Simulation summary

| compound | symmetry | method | atomic volume [Å^3/atom] | lab value |
|---|---|---|---|---|
| Hf2VTaSi4 | Pmmm | DFT (PBE) | 16.0 | - |
| InGa5N6 | Cm | MACE-MPA-0 (machine-learned potential) | 12.3 | - |
| ordered Ge0.5Si0.5O2 | Cmmm | PET-OMat-S (machine-learned potential) | 8.9 | - |
| LaAl2Zn2 | P-3m1 | SevenNet-l3i5 (machine-learned potential) | 22.5 | LaAl2Zn2 (I4/mmm): volume 20.29 Å³/atom (diffraction) |